Calculated properties

HISS gives a (0 1 0)-oriented surface of orthorhombic Ag2 Au6 Ge1 in Cmmm (7.0-Å-thick slab) a computed bandgap energy of 0.0 eV. HSEsol predicts that a (0001)-oriented surface of hexagonal Ge1 Sn1 in P6₃/mmc (14.1 Å slab, dangling bonds saturated with H) has a computed bandgap energy of 0.4 eV. PBEsol+DMFT gives rhombohedral Co2 Cu3 Ni2 in R3̄m a computed bandgap energy of 0.0 eV. HSEsol predicts that a (1 1 0)-oriented surface of tetragonal Fe6 Ni2 Pd1 Pt1 in P4mm (7.5-Å-thick slab) has a computed bandgap energy of 0.0 eV. DFT-PBEsol predicts that a (112̄0)-oriented surface of rhombohedral Co3 Ni1 in R3̄m (4.9-Å-thick slab) has a computed bandgap energy of 0.0 eV. HISS predicts that a (0 0 1)-oriented surface of monoclinic In3 Pt2 Y2 in C2/m (6.8-Å-thick slab) has a computed bandgap energy of 0.0 eV. hybrid DFT (HSE06) predicts that a (0 1 0)-oriented surface of orthorhombic Co2 S2 Sc7 in Imm2 (6.8-Å-thick slab) has a computed bandgap energy of 0.0 eV. DFT (r2SCAN) gives a (112̄0)-oriented surface of rhombohedral Co1 Ga4 La1 Rh2 in R3̄m (6.2-Å-thick slab) a computed bandgap energy of 0.0 eV. DFT (r2SCAN) gives a (0 0 1)-oriented surface of orthorhombic Rh1 Ti2 in Cmcm (10.9-Å-thick slab) a computed bandgap energy of 0.0 eV. In the lab, bulk Rh1 Ti2 (phase not stated) shows a band gap of 0 eV (a metal, no gap). HSEsol predicts that a (1 1 0)-oriented surface of triclinic Ag2 F8 Pd1 Sn1 in P1̄ (3.7-Å-thick slab) has a computed bandgap energy of 3.2 eV. hybrid DFT (HSE06) predicts that cubic Mg1 Zn2 Zr1 in Fm3̄m has a computed bandgap energy of 0.0 eV. DFT (LDA) gives Mg5S4Te in I4/m a computed bandgap energy of 1.9 eV. hybrid DFT (HSE06) predicts that a (010)-oriented film of Si4 Sr5 (ca. 7 Å thick, outermost strontium exchanged for lanthanum) has a computed bandgap energy of 0.0 eV. hybrid DFT (HSE06) predicts that a (1 0 0)-oriented surface of orthorhombic Cs3 O2 S2 V1 in Imm2 (13.0-Å-thick slab) has a computed bandgap energy of 3.2 eV. hybrid DFT (HSE06) predicts that a (0 1 0)-oriented surface of monoclinic O7 Y2 Zr2 in C2/m (4.7-Å-thick slab) has a computed bandgap energy of 4.6 eV. HISS predicts that the (10-10) surface of Mg2Cu3P in P63/mmc (8.6 Å film) has a computed bandgap energy of 0.0 eV. DFT (r2SCAN) predicts that a (1 1 0)-oriented surface of tetragonal Al1 Ca1 Si1 in I4₁md (13.4-Å-thick slab) has a computed bandgap energy of 0.0 eV. Experiment gives bulk Al1 Ca1 Si1 (P-6m2) a band gap of 0 eV (a metal, no gap). HISS predicts that monoclinic Au1 Ni1 Sn3 in P2₁/c has a computed bandgap energy of 0.0 eV. DFT-PBEsol predicts that monoclinic As2 Pt2 Sr1 in P2₁/c has a computed bandgap energy of 0.0 eV. As measured, As2 Pt2 Sr1 (CaBe2Ge2 type, P4/nmm) has a band gap of 0 eV (a metal, no gap). vdW-DF-C09 predicts that tetragonal P1 Ta1 in I4₁md has a computed bandgap energy of 0.0 eV. Experimentally, it has a band gap of 0 eV (metallic, no gap). hybrid DFT (HSE06) gives the (010) surface of Ba3WO6 in C2/m (6.1 Å film) a computed bandgap energy of 3.6 eV. WC predicts that the (11-20) surface of SrAuAs in P-6m2 (8.9 Å film) has a computed bandgap energy of 0.4 eV. rVV10 predicts that a (112̄0)-oriented surface of hexagonal Li1 P1 Sr1 in P6₃/mmc (4.3-Å-thick slab) has a computed bandgap energy of 0.4 eV. DFT-PBEsol predicts that tetragonal Ge2 Ti1 Zr2 in P4/mbm has a computed bandgap energy of 0.0 eV. hybrid DFT (HSE06) gives La3YN4 in Pm-3m a computed bandgap energy of 0.6 eV. PBEsol+DMFT gives PdPtF8 in Imm2 a computed bandgap energy of 1.3 eV. MS-B86bl gives monoclinic In1 Nb2 Ti2 in C2/m a computed bandgap energy of 0.0 eV. hybrid DFT (HSE06) predicts that orthorhombic Ca1 O4 Sn1 Zn2 in Pmm2 has a computed bandgap energy of 2.2 eV. TM gives an ultrathin sheet of monoclinic S2 Se6 Sn3 Ta1 in P2/m (layer count 1) a computed bandgap energy of 0.0 eV. DFT-PBEsol gives trigonal Ba2 F6 Mg1 in P3̄m1 a computed bandgap energy of 7.4 eV. DFT (r2SCAN) gives trigonal Br1 Cl2 Cs3 in P3̄m1 a computed bandgap energy of 5.1 eV. hybrid DFT (HSE06) gives a (1 0 0)-oriented surface of tetragonal As1 F5 Fr2 O1 in I4mm (9.5-Å-thick slab) a computed bandgap energy of 5.0 eV.